{"formula": "AsP3", "sg": "R-3m", "xc": "LDA", "density of states within about 0.4 eV of the Fermi level [states/eV per atom]": 0.174, "energy of mixing from As and P in the R-3m structure [meV/atom]": 39.94, "shear modulus (Hill average) [GPa]": 53.00, "Young's modulus (Hill average) [GPa]": 124.9, "elastic constant C11 [GPa]": 174.2, "elastic constant C12 [GPa]": 47.61}
{"formula": "GaAlNAs", "sg": "P3m1", "case": "neutral As vacancy (V_As) (next to 3 Al and 1 Ga), 32-atom cell", "xc": "r2SCAN", "density of states within about 0.4 eV of the Fermi level [states/eV per atom]": 0.122}
{"formula": "TiHfCN", "sg": "R-3m", "case": "B substituting for C, 12.5% B", "xc": "PBE", "density of states within about 0.4 eV of the Fermi level [states/eV per atom]": 0.317}
{"formula": "YAl2Ge2", "sg": "P-3m1", "xc": "PBE", "density of states within about 0.4 eV of the Fermi level [states/eV per atom]": 0.312}
{"formula": "Ag2CuAl2", "sg": "Immm", "xc": "PBE", "density of states within about 0.4 eV of the Fermi level [states/eV per atom]": 0.313}
{"formula": "NbSi3C4", "sg": "P3m1", "case": "neutral Si vacancy (site 1 of 3), 32-atom cell", "xc": "GFN1-xTB (tight binding)", "density of states within about 0.4 eV of the Fermi level [states/eV per atom]": 0.578}
{"formula": "Heusler TiRu2Al", "sg": "Fm-3m", "case": "neutral Al-on-Ru antisite, 32-atom cell", "xc": "r2SCAN", "remark": "doubtful", "density of states within about 0.4 eV of the Fermi level [states/eV per atom]": 0.518}
{"formula": "ScS (scandium monosulphide)", "sg": "R-3m", "case": "Ti at the Sc position (Ti_Sc), under +3% of biaxial strain in the (111) plane, 6.25% Ti", "xc": "PBE", "density of states within about 0.4 eV of the Fermi level [states/eV per atom]": 0.617}
{"formula": "MoPI", "sg": "P63mc", "case": "Se at the I position (Se_I), 1 in 8", "xc": "rev-vdW-DF2", "density of states within about 0.4 eV of the Fermi level [states/eV per atom]": 0.267}
{"formula": "ZrTa2C3", "sg": "P-3m1", "case": "neutral C vacancy (V_C) (next to 6 Ta), 24-atom cell", "xc": "PBEsol", "density of states within about 0.4 eV of the Fermi level [states/eV per atom]": 0.300}
{"formula": "MoNiSi", "sg": "F-43m", "xc": "r2SCAN", "density of states within about 0.4 eV of the Fermi level [states/eV per atom]": 0.592, "spin polarisation near the Fermi level [%]": 42.82, "largest spin moment on one atom [μB]": 1.333}
{"formula": "SnGe", "sg": "Imm2", "case": "Al substituting for Sn (site 5 of 5), 1 in 15", "xc": "PBEsol", "remark": "doubtful: it relaxed to a cell whose proportions differ from the given one's by over 8%", "density of states within about 0.4 eV of the Fermi level [states/eV per atom]": 0.124}
{"formula": "δ-Al3Ni2", "sg": "P-3m1", "xc": "LDA", "density of states within about 0.4 eV of the Fermi level [states/eV per atom]": 0.291}
{"formula": "NbWO4", "sg": "P-6m2", "xc": "BLYP", "remark": "doubtful", "density of states within about 0.4 eV of the Fermi level [states/eV per atom]": 0.328}
{"formula": "RhAl (rhodium aluminide)", "sg": "R-3m", "xc": "SCAN", "remark": "doubtful", "density of states within about 0.4 eV of the Fermi level [states/eV per atom]": 0.271}
{"formula": "pyrite-type copper diselenide", "case": "neutral Se vacancy (V_Se), 24-atom cell", "xc": "PBEsol", "density of states within about 0.4 eV of the Fermi level [states/eV per atom]": 0.567}
{"formula": "A15 niobium-three-tin", "case": "neutral Sn-on-Nb antisite defect (Sn_Nb), 32-atom cell", "xc": "PBEsol", "density of states within about 0.4 eV of the Fermi level [states/eV per atom]": 0.918}
{"formula": "ThFe2", "sg": "Fd-3m", "case": "Hf at the Th position (Hf_Th), 25% Hf", "xc": "r2SCAN", "density of states within about 0.4 eV of the Fermi level [states/eV per atom]": 1.050, "spin polarisation near the Fermi level [%]": -25.39, "net spin moment of the cell [μB]": 15.04, "largest spin moment on one atom [μB]": 2.504}
{"formula": "Co3Pt2Cu3", "sg": "P-4m2", "case": "Ir substituting for Pt (next to 4 Co and 8 Cu), 25% Ir", "xc": "WC", "density of states within about 0.4 eV of the Fermi level [states/eV per atom]": 1.059, "spin polarisation near the Fermi level [%]": -58.26, "net spin moment of the cell [μB]": 12.91, "largest spin moment on one atom [μB]": 1.889}
{"formula": "NbS (niobium(II) sulfide)", "sg": "P-3m1", "xc": "SCAN", "density of states within about 0.4 eV of the Fermi level [states/eV per atom]": 0.601}
{"formula": "PtNiGe2", "sg": "Pmn21", "xc": "PBEsol", "density of states within about 0.4 eV of the Fermi level [states/eV per atom]": 0.326}
{"formula": "hcp Al", "sg": "P63/mmc", "xc": "PBEsol", "density of states within about 0.4 eV of the Fermi level [states/eV per atom]": 0.391}
{"formula": "Li2AuGa", "sg": "F-43m", "case": "Mn at the Li position (Mn_Li) (next to 4 Ga and 4 Li), 1 in 16", "xc": "PBE", "density of states within about 0.4 eV of the Fermi level [states/eV per atom]": 0.335, "spin polarisation near the Fermi level [%]": -10.42, "net spin moment of the cell [μB]": 3.59, "largest spin moment on one atom [μB]": 3.560}
{"formula": "TaFe", "sg": "Pm-3m", "experimental value": "Ta0.5Fe0.5 (alloy, R-3m): Young's modulus = 271 GPa (nanoindentation)", "xc": "LDA", "density of states within about 0.4 eV of the Fermi level [states/eV per atom]": 0.901, "spin polarisation near the Fermi level [%]": 46.11, "shear modulus (Hill average) [GPa]": 70.33, "Young's modulus (Hill average) [GPa]": 193.9, "largest spin moment on one atom [μB]": 0.931, "energy of mixing from Ta and Fe in the Im-3m structure [meV/atom]": -211.4}
{"formula": "ordered Si0.5Ge0.25Sn0.25", "sg": "R3m", "case": "As at the Sn position (As_Sn), 1 in 7", "xc": "PBEsol", "remark": "doubtful", "density of states within about 0.4 eV of the Fermi level [states/eV per atom]": 0.175}
{"formula": "HfTaNbC3", "sg": "P3m1", "xc": "PBE", "density of states within about 0.4 eV of the Fermi level [states/eV per atom]": 0.294}
{"formula": "NbMoS2Se2", "sg": "P-6m2", "xc": "rev-vdW-DF2", "remark": "doubtful", "density of states within about 0.4 eV of the Fermi level [states/eV per atom]": 0.434}
{"formula": "In2GaSb3", "sg": "P3m1", "case": "neutral Sb vacancy (next to 3 Ga and 1 In), 24-atom cell", "xc": "PBEsol", "remark": "doubtful", "density of states within about 0.4 eV of the Fermi level [states/eV per atom]": 0.183}
{"formula": "LaSb2As3", "sg": "P-6m2", "case": "neutral interstitial H atom (H_i), 24-atom cell", "xc": "r2SCAN", "density of states within about 0.4 eV of the Fermi level [states/eV per atom]": 0.313}
{"formula": "A15 triniobium aluminide", "case": "Zn at the Al position (Zn_Al), 12.5% Zn", "xc": "PBEsol", "density of states within about 0.4 eV of the Fermi level [states/eV per atom]": 1.261}
{"formula": "LaLuTe6", "case": "two-dimensional crystal", "xc": "PBE", "remark": "doubtful", "density of states within about 0.4 eV of the Fermi level [states/eV per atom]": 0.269}
{"formula": "BaFe2Al9", "sg": "P6/mmm", "case": "neutral Al vacancy (2-fold site), 24-atom cell", "xc": "PBEsol", "density of states within about 0.4 eV of the Fermi level [states/eV per atom]": 0.605, "spin polarisation near the Fermi level [%]": -12.23, "net spin moment of the cell [μB]": 1.719, "largest spin moment on one atom [μB]": 1.125}